Calculated properties

kyawthuite (BiSbO4) in C2/c / DFT-LDA / calculated electronic band gap 2.69 eV
Sr2HfZrO6 in Fm-3m / HSE06@PBE / calculated electronic band gap 5.39 eV
orthorhombic lanthanum chromium oxide (LaCrO3) in #62, keeping the YCrO3 lattice / GGA-PBE / calculated electronic band gap 0.46 eV [lab value: unstrained LaCrO3 (Pnma): band gap 3.21 eV (powder)]
HfSn3Se8 in P-4m2, at 8 GPa / PBE+D3(BJ) / calculated electronic band gap 0.00 eV
AgAlPt3O8 in R3m / PBE0@PBE / calculated electronic band gap 3.46 eV
Hf$_4$WC$_5$ in R$\bar{3}$m, #166 / GGA-PBE / calculated electronic band gap 0.00 eV
ordered W$_{0.5}$Mo$_{0.5}$S$_2$ in P$\bar{6}$m2, #187, +3.6% uniaxial strain along [0001], other dimensions held / optB88-vdW / calculated electronic band gap 1.04 eV [lab value: unstrained W0.5Mo0.5S2 (alloy, P63/mmc): band gap 1.4 eV (photoluminescence at ambient conditions)]
GeSe, two-dimensional (2D) nanosheet / GGA-PBEsol / calculated electronic band gap 2.20 eV
ordered Ge$_{1.5}$Si$_{1.5}$N$_4$ in Pm, #6, +2% biaxial strain in the (100) plane / HSE06@PBE / calculated electronic band gap 4.08 eV
HfPtS2Te2, sheet / r²SCAN (remark: doubtful: so small a gap may close between the k-points) / calculated electronic band gap 0.08 eV
Hf4CN2 in I-4m2 / GGA-PBEsol / calculated electronic band gap 0.00 eV
Sc$_2$YAlO$_6$ in R3, #146 / LAK / calculated electronic band gap 5.11 eV